DFT results

Q: What does GGA-PBE give for PbNi3SnS2 (No. 166) (-1.2% biaxial strain in the (0001) plane)?
A: The computed band gap is 0.0 eV.

Q: What does r2SCAN meta-GGA give for Hf2Ag (No. 139) (+3% biaxial strain in the (001) plane)?
A: The computed band gap is 0.0 eV.

Q: What does DFT-LDA give for TiNiGeSi (No. 6) (+3% uniaxial strain along [100])?
A: The computed band gap is 0.0 eV.

Q: What does r2SCAN meta-GGA give for SnGe (No. 160)?
A: The computed band gap is 0.0 eV.

Task: estimate the GGA-PBE result for SrSnS3 (R3m) (at 2 GPa).
Answer: computed band gap 0.4 eV

Q: What does PBE0@PBE give for vacancy-ordered double perovskite Rb2TeCl6 (Fm-3m) (-2.4% biaxial strain in the (001) plane)?
A: The computed band gap is 4.0 eV.
When unstrained Rb2TeCl6 (Fm-3m) is measured, the optical gap is 2.38 eV (300 K, diffuse reflectance).

Task: estimate the GGA-PBEsol result for MgHgZnS3 (No. 156) (-2.4% biaxial strain in the (0001) plane, other dimensions held).
Answer: computed band gap 0.9 eV

Q: What does PBE0 give for In3B4N7 (Cm) (at 2 GPa)?
A: The computed band gap is 3.8 eV.

Task: estimate the HSE06@PBE result for PbSi5N8 (No. 6).
Answer: computed band gap 2.8 eV

Q: What does DFT-LDA give for SrCaTiSnO6 (No. 82) (-0.5% biaxial strain in the (100) plane)?
A: The computed band gap is 2.8 eV.

Q: What does TPSS give for t-ZrO2 (+3.6% biaxial strain in the (001) plane, other dimensions held)?
A: The computed band gap is 3.6 eV.
In the lab, unstrained ZrO2 (tetragonal, P42/nmc) shows a band gap of 5.8 eV.

Task: estimate the DFT-LDA result for Ba2ScGaO4F2 (No. 139) (+0.5% biaxial strain in the (110) plane).
Answer: computed band gap 3.5 eV

Task: estimate the HSE06@PBE result for ZnSiO3 (No. 72) (+1.5% uniaxial strain along [100], other dimensions held).
Answer: computed band gap 5.4 eV

Task: estimate the GGA-PBE result for TaSbO5 (I4mm).
Answer: computed band gap 1.7 eV

Task: estimate the PBEsol0 result for cubic RbCdF3 (Pm-3m).
Answer: computed band gap 5.3 eV

Q: What does PBE0@PBE give for WO3 (No. 63) (+2.4% uniaxial strain along [001])?
A: The computed band gap is 3.3 eV.
Experimentally, unstrained WO3 (P21/c) has a band gap of 2.62 eV.

Q: What does HSE06 hybrid DFT give for 4H-SiC (P63mc) (-0.8% biaxial strain in the (11-20) plane)?
A: The computed band gap is 3.1 eV.
Experimentally, unstrained SiC (4H, P63mc) has a band gap of 3.2 eV (indirect).

Task: estimate the HSE06@PBE result for NaMgP (P63mc) (+0.75% biaxial strain in the (0001) plane).
Answer: computed band gap 1.7 eV

Task: estimate the HSE06@PBE result for NaLaZn2Cd2P4 (No. 6) (+1% uniaxial strain along [010]).
Answer: computed band gap 1.3 eV

Task: estimate the GGA-PBEsol result for a sheet of In8Te4Se3S (+0.75% biaxial strain in its plane).
Answer: computed band gap 1.1 eV

Q: What does GW (G0W0 from PBE) give for B8 MgTe (+2% biaxial strain in the (10-10) plane)?
A: The computed band gap is 1.6 eV.
Experimentally, unstrained MgTe (phase not stated) has a band gap of 3.49 eV.

Task: estimate the PBE0@PBE result for Na4RuIrO6 (C2) (at 4 GPa).
Answer: computed band gap 1.7 eV

Task: estimate the HSE06 hybrid DFT result for LuYO3 (No. 156) (-1% biaxial strain in the (0001) plane).
Answer: computed band gap 6.0 eV

Q: What does r2SCAN meta-GGA give for GaAl7N8 (No. 123)?
A: The computed band gap is 3.4 eV.